DFT results

GLLB-SC run on AlGa3O6 (space group #146) finished: calculated minimum vertical band gap = 5.908 eV [experiment: Al0.5Ga1.5O3 (alloy, monoclinic beta, C2/m): band gap 5.15 eV (film, XPS energy loss onset)]
HSE12 run on XeC2O4F2 (space group #12) finished: calculated minimum vertical band gap = 5.431 eV
sX-LDA run on SbInF6 (space group R-3) finished: calculated minimum vertical band gap = 4.653 eV
DD-r²SCANH run on C6H6F8O6 (space group #15), external pressure of 3 GPa finished: calculated minimum vertical band gap = 9.525 eV
HSE06 run on Mg2CdO3 (space group #10) finished: calculated minimum vertical band gap = 3.204 eV, median of the optical transition energies = 11.00 eV
HISS run on CS2 (space group #136), external pressure of 2 GPa finished: calculated minimum vertical band gap = 3.692 eV
LDA run on Pb3CdSSe3 (space group #44), uniaxial [100] strain of +2% finished: calculated minimum vertical band gap = 0.982 eV
HSE06 run on Te2SeSO8 (space group #8), uniaxial [010] strain of -0.5% finished: calculated minimum vertical band gap = 4.410 eV
r²SCAN+D3(BJ) run on NbI5 (space group P-1), at 6 GPa finished: calculated minimum vertical band gap = 0.539 eV
HSE03 run on Hf3TiS5Se3 (space group #156) finished: calculated minimum vertical band gap = 0.633 eV
r²SCAN+D3(BJ)-ATM run on CdHfN2 (space group P3m1) finished: calculated minimum vertical band gap = 1.478 eV
HSE06 run on Ba2Y2O4IBr (space group #99) finished: calculated minimum vertical band gap = 4.085 eV
r2SCAN run on MnInSi (space group #62), lattice fixed to that of MnAlSi finished: calculated minimum vertical band gap = 0.780 eV
DD-r²SCANH run on BaPtO3 (space group P63/mmc), on the lattice of BaNiO3 finished: calculated minimum vertical band gap = 2.400 eV
HSE06 run on NaClF6 (space group R-3) finished: calculated minimum vertical band gap = 4.214 eV, median of the optical transition energies = 8.496 eV
HSE06+D3(BJ) run on SOI2 (space group #11) finished: calculated minimum vertical band gap = 1.822 eV
HSE06+D3 run on N (space group #12), external pressure of 2 GPa finished: calculated minimum vertical band gap = 9.425 eV [experiment: N2 (Pa-3): optical gap 8.5 eV (film, 6 K, VUV absorption)]
rVV10 run on α-SnO finished: calculated minimum vertical band gap = 2.034 eV [experiment: smallest direct gap 2.5 eV]
PBE0 run on pyrochlore In2Ge2O7, ε_biax = -0.75% in the (111) plane finished: calculated minimum vertical band gap = 3.969 eV [experiment: unstrained In2Ge2O7 (C2/m): band gap 4.43 eV]
LDA run on Ba2Y2O5 (space group #14) (remark: doubtful: the cell's symmetry or starting geometry may have kept it from a lower structure) finished: calculated minimum vertical band gap = 2.737 eV
evGW0@r²SCAN run on C16H48Ge4Ga2P2 (space group #2) finished: calculated minimum vertical band gap = 6.448 eV
rev-vdW-DF2 run on Ta3SBr7 (space group #8), uniaxial [010] strain of -1.5% finished: calculated minimum vertical band gap = 0.791 eV
r2SCAN run on Ga7P4As3 (space group #160) finished: calculated minimum vertical band gap = 1.358 eV
HSE06 run on BaMg2Si2O7 (space group #15), uniaxial [100] strain of -1% finished: calculated minimum vertical band gap = 6.603 eV
GW (G0W0 from PBE) run on cubic CsPbCl3 (space group Pm-3m), +3% uniaxial strain along [110] finished: calculated minimum vertical band gap = 3.349 eV
HSE06 run on Rb2CaF2I2 (space group #139) finished: calculated minimum vertical band gap = 5.313 eV
HSE06 run on Si (space group #96) finished: calculated minimum vertical band gap = 2.014 eV, median of the optical transition energies = 3.753 eV [experiment: Si (Fd-3m): smallest direct gap 3.29 eV (single crystal, 300 K, low-field Schottky-barrier electroreflectance)]
HSE06 run on Mg2Pb2SbPAs2 (space group #1) finished: calculated minimum vertical band gap = 0.377 eV
HSE12 run on MgIn2SiN4 (space group I-42m), +2.4% biaxial strain in the (001) plane finished: calculated minimum vertical band gap = 3.020 eV
HSEsol run on CdSnP2 chalcopyrite finished: calculated minimum vertical band gap = 1.095 eV [experiment: band gap 1.17 eV (chalcopyrite)]
PBEsol run on LaAgSeSO8 (space group #156), ε_biax = -1.2% in the (0001) plane finished: calculated minimum vertical band gap = 2.542 eV
RS-DDH run on C14H14N4O6 (space group #2) finished: calculated minimum vertical band gap = 5.214 eV